First-principles data

Compound & Space group & System & Theory & Remark & Result & lab value \\
\hline
K3W2N5 & I41 & (100) surface & r²SCAN & may be polar & surface formation energy 0.91 J/m^2 & - \\
tetragonal AuHf2 (001) surface & I4/mmm, no. 139 & - & r²SCAN & - & surface formation energy 1.60 J/m^2 & - \\
triclinic Hf15O32W & P1, no. 1 & - & r²SCAN & - & modulus of elasticity in shear 104 GPa; modulus of elasticity in tension 268 GPa & - \\
tetragonal HfNi15Sn4 & P4/mmm, no. 123 & - & r²SCAN & - & modulus of elasticity in shear 88 GPa; modulus of elasticity in tension 228 GPa & - \\
tetragonal Cl2Li4O & I4/mmm, no. 139 & - & r²SCAN & - & magnetic moment 0.00 μB per atom & - \\
hexagonal In3Ir2Zr3 & P-62m, no. 189 & - & r²SCAN & - & magnetic moment 0.00 μB per atom & - \\
TaNbW & Fmm2 & neutral Ta vacancy & r²SCAN & - & vacancy formation energy of the least electronegative element 3.51 eV; change in net magnetic moment per vacancy 0.00 μB & - \\
orthorhombic GdTe6U & Amm2, no. 38 & - & HSE06 & - & calculated E_gap 0.00 eV & - \\
K2NiF4-type Ba2O4Zr & - & - & r²SCAN & - & crystallographic density Dx 6.02 g cm⁻³; energy above the convex hull of competing phases -9 meV per atom; cohesive energy 6.38 eV/atom & - \\
theta-CuAl2 & I4/mcm & - & r²SCAN & - & average formation energy E_f for a vacancy set 1.12 eV & - \\
rhombohedral BiS3Sc (11-20) surface & R3c, no. 161 & - & the study of adsorption in HSE06+D4 (starting from r2SCAN+rVV10's structures) & - & HSE06-D4 adsorption energy of CO -0.70 eV & - \\
monoclinic Ag3Mg9Sr & C2/m, no. 12 & - & r²SCAN & - & volume 22.3 Å^3/atom & - \\
SrCo2Nb2O8 & I41/acd & - & r2SCAN+U & - & E_f -2.50 eV/atom & - \\
Cu2O & Pn-3m & C on O's site & r2SCAN, against HSE06's band edges & - & donor ionization energy ΔED from the conduction band edge 1.46 eV; acceptor ionization energy 1.29 eV; distance of the deepest charge transition level from the closer band edge 0.74 eV & - \\
tetragonal Au4Mn & I4/m, no. 87 & - & r²SCAN & - & crystallographic density Dx 16.42 g cm⁻³; energy above the convex hull of competing phases -14 meV per atom; cohesive energy 3.56 eV/atom; D(EF) 0.29 per eV per atom & density 16.7 g/cm³ (ordered tetragonal) \\
thiogallate-type Hg2Se4Sn & - & - & HSE06 & - & p-type Fermi surface complexity factor calculated with the HSE06 hybrid functional 0.8; minimum effective mass of holes over all directions at the HSE06 level 0.56 mₑ; maximum effective mass of holes over all directions with the HSE06 hybrid functional 0.80 mₑ; minimum vertical separation between the two highest valence bands near the VBM (HSE06) 0.07 eV; assured Nv*K* for holes (HSE06) 0.8; assured hole density-of-states effective mass (HSE06) 0.55 mₑ & - \\
triclinic Nb17O36Ti6W & P1, no. 1 & - & r2SCAN+U & - & E_f -2.79 eV/atom & - \\
ZrTiAl & P63/mmc & no spin & r²SCAN & - & E_f -0.31 eV/atom & - \\
tetragonal O3SnTi & I4/m, no. 87 & - & HSE06 & - & calculated smallest direct band-gap energy Eg,dir 2.57 eV; calculated Eg (with SOC) 2.56 eV; crystallographic density Dx 4.89 g cm⁻³; energy above the convex hull of competing phases 63 meV per atom & O3SnTi (R-3): band gap 1.82 eV (powder, diffuse reflectance) \\
orthorhombic AgCa2Pd2 (112) surface & Immm, no. 71 & - & r²SCAN & - & work function 3.26 eV & - \\
orthorhombic Ag3Ga8Y3 & Immm, no. 71 & - & PBEsol & - & E_f -0.52 eV/atom & - \\
Y2Si & Cmcm & (011) surface & PBEsol & - & work function 3.40 eV & - \\
Ca2Ga2Se2S3 & P-3m1 & - & the study of doping limits (r2SCAN+rVV10, against HSE06's band edges) & - & n-type Fermi-level pinning position below the conduction band edge -0.759 eV; Fermi-level limit for hole doping, measured upward from the top of the valence band 0.34 eV & - \\
tetragonal Ba4O6Zr & I4/mmm, no. 139 & - & r²SCAN & - & B0 93 GPa & - \\
tetragonal PoSr2Te & P4/nmm, no. 129 & - & r2SCAN+U ΔSCF, scaled to measurement & - & estimated energy of the first Ce³⁺ 4f–5d absorption band 2.70 eV & - \\
monoclinic Li4N6Si2Sr3 & C2/m, no. 12 & - & r2SCAN+rVV10 & - & crystallographic density Dx 3.95 g cm⁻³; energy above the convex hull of competing phases -22 meV per atom; cohesive energy 4.50 eV/atom & - \\
KMgSb & P4/nmm & - & r²SCAN & - & E_f -0.75 eV/atom & - \\
trigonal CMg4Ti2 & P-3m1, no. 164 & spin-restricted & r²SCAN & - & calculated E_gap 0.00 eV & - \\
tetragonal Al8CeFe4 & I4/mmm, no. 139 & - & r²SCAN & - & volume 14.8 Å^3/atom & - \\
cubic SrTh31 & Pm-3m, no. 221 & - & r²SCAN & - & E_f 0.04 eV/atom & - \\
CuHg2AlS4 & I-4 & gap: HSE06, wavelength: 589, thickness: 500 & r²SCAN & - & calculated EP at the smallest direct gap 2.66 eV & - \\
Heusler Pd2SnZr (111) surface & - & - & r²SCAN & - & surface formation energy 1.43 J/m^2 & - \\